{"formula": "CdZn5O6", "sg": "P3m1, No. 156", "case": "point defect Ag(Zn) (site 2 of 5), 1/20 substitution", "xc": "r²SCAN", "remark": "doubtful: the moment doesn't fit the electron count, so bands are partly filled on this k-mesh", "theoretical widest gap near the Fermi level [eV]": 0.488, "theoretical gap between filled and empty levels [eV]": 0.000}
{"formula": "Nb2Te3S", "case": "2D slab", "xc": "LDA", "density of states within about 0.4 eV of the Fermi level [states/eV per atom]": 0.733}
{"formula": "lead tetrafluoride (PbF4)", "sg": "I4/mmm, No. 139", "xc": "PBE0@PBE", "theoretical band gap [eV]": 4.48}
{"formula": "calcium hexaboride (CaB6)", "sg": "Pm-3m, No. 221", "xc": "PET-MAD-S 1.6 (machine-learned potential)", "volume [Å³ per atom]": 10.1, "expt.": "volume 10.21 Å³/atom (diffraction)"}
{"formula": "HfMoAs2", "sg": "Imm2, No. 44", "case": "(010) surface plane, 7.1 Å thin film", "xc": "GGA-PBEsol", "work function [eV]": 4.46}
{"formula": "Zr2Ir", "sg": "I4/mcm, No. 140", "case": "(101) surface plane, 8.5 Å thin film", "xc": "optB88-vdW", "density of states within about 0.2 eV of the Fermi level [states/eV per atom]": 1.112}
{"formula": "NaLi3C2O6", "sg": "C2/m, No. 12", "xc": "GGA-PBE", "formation energy [eV per atom]": -1.79}
{"formula": "Mo3SSe5", "sg": "Cm", "case": "sheet, 3 layers", "xc": "PBE+D3(BJ)", "cleavage energy [J/m²]": 0.58}
{"formula": "Zn2Cd2Se2STe", "sg": "Pmm2, No. 25", "xc": "GGA-PBE", "volume [Å³ per atom]": 27.0}
{"formula": "BaSrCa8", "sg": "P4/m, No. 83", "xc": "GGA-PBE", "remark": "doubtful: it includes the strain energy of another functional's geometry", "energy of mixing from SrCa4 and BaCa4 in the I4/m structure [meV/atom]": 1.109}
{"formula": "BiSbS3", "sg": "Cm, No. 8", "case": "point defect Pb(Bi) (3-fold site), 1/6 substitution", "xc": "PBE+D3(BJ)", "lattice constant a [Å]": 14.41, "lattice constant b [Å]": 3.854, "lattice constant c [Å]": 8.629, "mean distance from the doped site to its 3 nearest neighbours [Å]": 2.761, "change in volume per atom [%]": -1.161}
{"formula": "ScB3O6", "sg": "C2, No. 5", "case": "point defect Mg(Sc), 1/4 substitution", "xc": "SevenNet-0 (machine-learned potential)", "substitution energy [eV]": 3.31}
{"formula": "TiTaC2", "sg": "R-3m", "case": "(11-20) surface, 4.6 Å film", "xc": "GGA-PBEsol", "surface energy [J/m²]": 4.00}
{"formula": "TaWO4", "sg": "Cmmm", "case": "neutral O vacancy (next to 1 Ta and 2 W), 24-atom cell", "xc": "GGA-PBEsol", "density of states within about 0.4 eV of the Fermi level [states/eV per atom]": 0.333}
{"formula": "Cd3SSe2", "sg": "P-3m1, No. 164", "xc": "revPBE+D3(BJ)", "remark": "doubtful", "density of states within about 0.4 eV of the Fermi level [states/eV per atom]": 0.120}
{"formula": "ScInAlN3", "sg": "P3m1, No. 156", "case": "point defect Sc(Al)^×, -1.5% biaxial strain in the (0001) plane, 24-atom supercell", "xc": "GGA-PBE", "theoretical widest gap near the Fermi level [eV]": 1.333, "theoretical gap between filled and empty levels [eV]": 1.333}